Simulation summary

compound & space group & system & experimental value & method & remark & result \\
\hline
MgSiNSb & P3m1 & +2% axial strain in the [0001] direction & - & RPBE & doubtful: the gap is so narrow that the bands may be crossed or inverted & theoretical minimum vertical band gap 0.086 eV \\
Al₄PAs₂Sb & Cm & - & - & PET-MAD-S 1.6+D3(BJ) (machine-learned potential) & - & volume per atom 23.5 Å³/atom \\
PbGeAs₂ & R3m & - & - & PBE+D3(BJ) & - & crystal density 5.945 g/cc; nearest-neighbor distance averaged over all atoms 2.528 angstrom; lattice parameter along the a axis 3.978 angstrom; cell length c 26.27 angstrom; ⟨d⟩ from the Ge site to its 4 NNs 2.507 angstrom \\
Hf5SiN8 & I-4 & - & - & PBEsol & - & crystal density 9.651 g/cc; nearest-neighbor distance averaged over all atoms 1.938 angstrom; lattice parameter along the a axis 7.356 angstrom; cell length c 6.566 angstrom; ⟨d⟩ from the Hf site to its 4 NNs 2.107 angstrom \\
Ba₂ZrTiO₆ & Fm3̄m & -1% equibiaxial strain in (001) & - & rigid-ion Morse (force field) & - & min. optical phonon freq. at Γ (imag. as negative) 121.3 1/cm \\
PbMgSeTe & P3m1 & - & - & RPBE & - & electron effective mass 0.42 m_0 \\
Cr4C3N & Pm-3m & - & - & LDA & not the ground state & theoretical band gap Eg 0.00 eV \\
ZnGeN2 & R-3m & +1.5% biaxial strain in the (10-10) plane, other dimensions held & - & PBEsol & - & electron effective mass 0.40 m_0 \\
hcp Re & P63/mmc & +0.75% biaxial strain in the (0001) plane & unstrained Re (P63/mmc): density 21.1 g/cm³ (at STP); unstrained Re (hcp, P63/mmc): a = 2.761, c = 4.458 Å (X-ray diffraction) & PBEsol & - & lattice parameter along the a axis 2.772 angstrom; cell length c 4.418 angstrom; crystal density 21.04 g/cc; nearest-neighbor distance averaged over all atoms 2.728 angstrom; distance from rhenium to the closest atom in its first coordination shell 2.728 angstrom; longest Re–X distance (X = first-shell neighbor) 2.772 angstrom \\
MgW & Cmmm & +1.5% equibiaxial strain in (001) & - & PBEsol & without LO-TO splitting & ω_max(Γ) 289 1/cm \\
CdZnO₂ & P3m1 & -0.75% equibiaxial strain in (101̄0) & - & revPBE+D3 & - & total energy per atom referenced to zero strain 0.727 meV atom⁻¹; mean in-plane normal stress in the tension-positive convention -0.968 GPa \\
CrZrO₃ & Pnma & - & - & r2SCAN & not the ground state & lattice parameter along the a axis 5.331 angstrom; lattice parameter b 9.177 angstrom; cell length c 4.880 angstrom; crystal density 5.321 g/cc; nearest-neighbor distance averaged over all atoms 2.012 angstrom \\
SrHfNi2Sb2 & R3m & +2% uniaxial strain along [1-100] & - & SevenNet-0 (machine-learned potential) & - & total energy per atom referenced to zero strain 2.227 meV atom⁻¹; tension-positive uniaxial stress 1.520 GPa \\
ZnSnO3 & R3c & +1.5% uniaxial strain along [0001] & - & PET-OMAD-S (machine-learned potential) & - & total energy per atom referenced to zero strain 1.361 meV atom⁻¹; tension-positive uniaxial stress 2.571 GPa \\
Ca₂ZrTiO₆ & P4/mmm & under 9 GPa & - & PBE & - & lattice parameter along the a axis 3.968 angstrom; cell length c 7.870 angstrom; crystal density 4.225 g/cc; nearest-neighbor distance averaged over all atoms 2.095 angstrom; distance from titanium to the closest atom in its first coordination shell 1.875 angstrom; longest Ti–X distance (X = first-shell neighbor) 1.984 angstrom \\
2H-WSSe & P6₃mc & - & WSSe (alloy, P63/mmc): optical gap 1.77 eV (1 layer, micro-photoluminescence peak) & r2SCAN+rVV10 & - & theoretical minimum vertical band gap 1.847 eV \\
Al₂SeS & P3m1 & +4.5% equibiaxial strain in (0001) & - & r2SCAN+D3(BJ) & doubtful & total energy per atom referenced to zero strain 36.23 meV atom⁻¹ \\
Si₇C₆Ge & R3m & under 4 GPa & - & r2SCAN+rVV10 & - & lattice parameter along the a axis 3.031 angstrom; cell length c 60.83 angstrom; crystal density 3.512 g/cc; nearest-neighbor distance averaged over all atoms 1.905 angstrom; distance from germanium to the closest atom in its first coordination shell 2.464 angstrom; longest Ge–X distance (X = first-shell neighbor) 2.464 angstrom \\
Tl2Ga2SeTe3 & Fmm2 & +2% biaxial strain in the (100) plane, other dimensions held & - & PBEsol & - & total energy per atom referenced to zero strain 3.876 meV atom⁻¹; mean in-plane normal stress in the tension-positive convention 1.119 GPa \\
Hf₃Zr₂N₅ & C2/m & -3% axial strain in the [100] direction & - & PET-MAD-S 1.6 (machine-learned potential) & - & total energy per atom referenced to zero strain 8.803 meV atom⁻¹; tension-positive uniaxial stress -7.906 GPa \\
Ga₅AlSb₆ & C222 & -3% equibiaxial strain in (001) & - & PBE & - & total energy per atom referenced to zero strain 14.24 meV atom⁻¹; mean in-plane normal stress in the tension-positive convention -2.569 GPa \\
HCrO₂ & Pnma & - & HCrO2 (Pmn21): volume 7.82 Å³/atom (diffraction) & r2SCAN & - & volume per atom 8.1 Å³/atom \\
Mo₂Ni & Fm3̄m & under 3 GPa & - & EAM (force field) & - & volume per atom 16.8 Å³/atom \\
TaVO₅ & Pnma & - & volume 16.19 Å³/atom (diffraction) & PET-OMat-S+D3(BJ) (machine-learned potential) & - & volume per atom 16.9 Å³/atom \\